DFT results

According to PBEsol, CuPt$_2$Ti in I4/mmm has an elastic stiffness c13 of 187.1 GPa, an elastic stiffness c33 of 324.9 GPa, an elastic stiffness c44 of 122.6 GPa, an intraband plasma frequency ω$_p$ (isotropic average) of 4.842 eV, a Drude ħω_p (ab-plane component) of 4.043 eV and an intraband plasma energy for polarisation parallel to the c axis of 6.136 eV.
At the r2SCAN level, Pt$_2$MnMg in Pmmm (under uniaxial strain of +0.75% in the [110] direction) shows a lattice parameter a of 3.497 Å, a lattice constant b of 4.171 Å, a unit-cell parameter c of 4.170 Å, a mass per unit volume of 12.82 g cm⁻³, an average nearest-neighbor distance of 2.721 Å and a d$_{min}$(Mg–first shell) of 2.721 Å.
When MoSi2 (I4/mmm) is measured, the volume is 13.42 Å³/atom (diffraction). At the LDA level, C40 MoSi$_2$ shows a volume of 13.0 Å3/atom.
At the MACE-MPA-0 (machine-learned potential) level, Co$_2$MnVTa$_2$ in C2/m shows a wavenumber of the lowest-lying optical phonon at the Brillouin zone centre (negative if imaginary) of 82.64 1/cm.
At the evGW@r2SCAN level, TlCs$_2$PO$_4$ in Imm2 shows a theoretical electronic band gap of 6.28 eV.
At the LDA level, PdNi2Ge4 in R-3m shows a formation energy per atom of -0.34 eV atom⁻¹.
According to r2SCAN0, Cd2Si2PSbAs2 in C2 (-1% uniaxial strain along [010]) has a theoretical lowest direct bandgap of 2.174 eV, a total energy per atom referenced to zero strain of 0.541 meV/atom and a uniaxial stress (+ tensile, − compressive) of -0.710 GPa.
According to DD-r2SCANH+SOC, SnCsF$_3$ in R3c has a theoretical lowest direct bandgap of 6.786 eV.
At the r2SCAN level, ZnO in P63mc (+0.5% biaxial strain in the (11-20) plane) shows a total energy per atom referenced to zero strain of 0.358 meV/atom and an average in-plane normal stress (+ tensile, − compressive) of 0.978 GPa.
According to WC, NbZr$_5$N$_6$ in P-6m2 has a DOS within ~0.4 eV of E$_F$ of 0.305 states/eV per atom.
At the r2SCAN level, ordered Al$_3$Mo$_{0.5}$W$_{0.5}$Co$_2$ in I4/mmm (remark: without LO-TO splitting) shows an ω$_{max}$(Γ) of 408 1/cm.
According to LDA (VWN), CdPb$_2$TeO$_6$ in Fm-3m (remark: doubtful) has a hole effective mass (harmonic mean over directions) of 1.748 mₑ.
At the PET-OMAD-S+D3(BJ) (machine-learned potential) level, Bi$_2$SSe$_2$ in R-3m shows a wavenumber of the lowest-lying optical phonon at the Brillouin zone centre (negative if imaginary) of 43.46 1/cm.
According to PBEsol, ordered MgSe$_{0.75}$Te$_{0.25}$ in Cm (under uniaxial strain of +1% in the [010] direction) has a volume of 27.9 Å3/atom.
At the HSE06 level, CuSc$_3$Mg$_2$ in P4/mmm (remark: doubtful: it includes the strain energy of another functional's geometry) shows a formation energy per atom of -0.12 eV atom⁻¹.
At the WC level, ordered Sn$_{0.5}$Ge$_{0.5}$N in I-42d (constrained to the ZnGeN$_2$ lattice) shows a DOS within ~0.2 eV of E$_F$ of 0.269 states/eV per atom.
According to PET-OMAD-S (machine-learned potential), MgPtCuIn in F-43m has a modulus of rigidity (Hill average) of 26.19 GPa, a polycrystalline Young's modulus (Hill) of 72.99 GPa, an elastic stiffness c11 of 120.2 GPa, an elastic stiffness c12 of 111.4 GPa, an elastic stiffness c44 of 67.55 GPa and an isotropic Poisson ratio (VRH) of 0.394.
According to DD-r2SCANH, InLiRbCsH$_6$ in P3m1 has a theoretical lowest direct bandgap of 4.011 eV.
At the r2SCAN level, chalcopyrite ZnSiN$_2$ shows a lattice parameter a of 4.444 Å, a unit-cell parameter c of 8.300 Å, a mass per unit volume of 4.923 g cm⁻³, an average nearest-neighbor distance of 1.820 Å, a d$_{min}$(Si–first shell) of 1.746 Å and a longest center-to-vertex distance in the Si coordination polyhedron of 1.746 Å.
According to r2SCAN+rVV10, Zn$_5$HgSe$_6$ in P3m1 has a hole effective mass (harmonic mean over directions) of 0.335 mₑ.
At the PBEsol level, ordered AgAlS$_{0.5}$Se$_{1.5}$ in C2 shows a bulk modulus B of 48 GPa.
According to PET-OMat-S (machine-learned potential), Pt$_2$ScMgSr in I-4m2 has an elastic stiffness c44 of 25.52 GPa, an isotropic Poisson ratio (VRH) of 0.334, a polycrystalline longitudinal elastic wave velocity v$_l$ of 3.735 km/s, a transverse acoustic velocity v$_T$ in polycrystalline form of 1.863 km/s and a Debye temperature from elastic wave velocities of 219.4 K.
At the r2SCAN level, TiLa$_2$PbO$_6$ in P2$_1$/c shows a volume of 14.7 Å3/atom.
At the PBEsol level, AlIrPt$_2$Co$_2$ in P4mm shows a volume of 13.0 Å3/atom.
At the PBEsol level, Nb$_2$Ta$_3$TiN$_6$ in R32 shows an elastic stiffness c33 of 675.4 GPa, an elastic stiffness c44 of 200.9 GPa, an isotropic Poisson ratio (VRH) of 0.242, a polycrystalline longitudinal elastic wave velocity v$_l$ of 7.350 km/s, a transverse acoustic velocity v$_T$ in polycrystalline form of 4.288 km/s and a Debye temperature from elastic wave velocities of 651.7 K.
At the r2SCAN level, V$_2$WTaS$_8$ in Pmm2 shows a DOS within ~0.4 eV of E$_F$ of 0.276 states/eV per atom, a spin polarization P close to the Fermi level of -26.99 % and a maximum site-projected spin moment of 1.245 Bohr magnetons.
At the HSE06 level, GaBr2I in P63/mmc shows a theoretical electronic band gap of 1.80 eV.
At the PBEsol level, Zn5S2Se2Te in R3m shows a volume of 22.1 Å3/atom.
According to BEEF-vdW, Al$_2$PdRu$_2$ in Fmm2 has a DOS within ~0.4 eV of E$_F$ of 0.991 states/eV per atom.
At the PBEsol level, NbAlMg$_2$O$_6$ in Fm-3m shows a formation energy per atom of -2.47 eV atom⁻¹.
According to HSE06, CaAg2Ga3 in P6/mmm has a bulk modulus B of 66 GPa.
At the mBJ level, GaAlNP in P1 (remark: doubtful: the gap is so narrow that the bands may be crossed or inverted) shows a theoretical lowest direct bandgap of 0.086 eV.